formula; space group; case; lab value; functional; remark; result
O1-NiO2; P-3m1; -; -; r2SCAN; -; net magnetization 0.0 μB/atom
CsZnBrCl2; Pnma; -; -; HSE06; -; computed band gap 5.2 eV
NaLi2Al3(N3)3N3; Pmn21; -; -; r2SCAN+rVV10; -; "G 37.7 GPa; Young's modulus of elasticity 95.3 GPa"
Na2PbNiO4 (sodium lead nickel oxide); C2/c; -; -; r2SCAN+U; -; bulk modulus B_0 98 GPa
Ba2BiCdO6 (barium bismuth cadmium oxide); I4/m; -; -; r2SCAN; -; computed band gap 0.0 eV
LiGa4As3Te2; I-4m2; bands: hse06, direction: fastest, kelvin: 300, field: 100, length: 50, height: 0.18; -; ensemble Monte Carlo (on r2SCAN's valleys corrected by HSE06, with an input set by hand); with an input chosen by hand; "maximum of the electron velocity–field curve 1.28 10⁷ cm/s; electric field to reach 90% of the maximum electron drift velocity 5.9 kV/cm; drop in electron drift velocity from its peak to its value at twice the peak field 10 %; electron v_d (100 kV/cm) 0.76 10⁷ cm/s; average electron energy at 100 kV/cm 0.625 eV; average electron velocity over the first 50 nm at 100 kV/cm 3.41 10⁷ cm/s"
NaBeP (sodium beryllium phosphide); P4/nmm; -; -; r2SCAN; -; net magnetization 0.0 μB/atom
NaNiO2; C2/m; -; NaNiO2 (monoclinic Jahn-Teller distorted layered, C2/m): bulk modulus = 119.6 GPa (290 K, high-pressure neutron powder diffraction); r2SCAN+U; -; bulk modulus B_0 118 GPa
Gd2CuTiO6 (gadolinium copper titanium oxide); P21/m; -; -; r2SCAN+U; -; "maximum local magnetic moment 6.85 μ_B; saturation magnetization 0.00 T; E(lowest non-FM order) − E(FM) -15 meV per magnetic atom"
AgCuRh2O4 (silver copper rhodium oxide); P-3m1; -; -; r2SCAN+U; -; volume per atom 12 Å3/atom
CsPt2S3 (cesium platinum sulfide); R-3m; -; -; optB86b-vdW; -; "ρ 6.74 g cm⁻³; E_hull (compound itself excluded from the hull) -40 meV atom⁻¹"
PdPt2P6 (palladium platinum phosphide); P21/c; -; -; r2SCAN+rVV10; -; E_f -0.7 eV/atom
IrPTe; P213; temperature: 300; -; r2SCAN; -; "highest principal lattice thermal conductivity (LTC) at 300 K from an r2SCAN phonon BTE calculation 36.27 W/m·K; average lattice thermal conductivity κ_L at 300 K without isotope scattering (Boltzmann transport equation, r2SCAN) 39.02 W/m·K; Γ_4ph/Γ_total of heat-carrying phonons at 300 K (r2SCAN, BTE) 4.0 %; r2SCAN BTE mean free path Λ_50 at 50% thermal conductivity accumulation at 300 K 166.3 nm; κ_ph,a (300 K, r2SCAN BTE) 36.27 W/m·K; lattice thermal conductivity along the b axis at 300 K (BTE, r2SCAN) 36.27 W/m·K"
1T-RhTe2; P-3m1; -; -; r2SCAN; -; "spin polarization of the current (negative for minority spin) 0.00 %; lowest Drude plasma frequency in any crystal direction 4.38 eV; highest Drude plasma frequency along any direction 5.80 eV; product of bulk resistivity and electron mean free path 12.7 10⁻¹⁶ Ω m²; ρλ along the best axis 10.9 10⁻¹⁶ Ω m²; ρλ along the worst axis 18.7 10⁻¹⁶ Ω m²"
Sr2Sb2O5; P21/m; temperature: 300; -; HSE06; -; lattice thermal conductivity along the c axis at 300 K (BTE, HSE06) 1.23 W/m·K
Hg2As3P; P212121; (103) surface; -; r2SCAN; -; surface energy σ 0.4 J/m2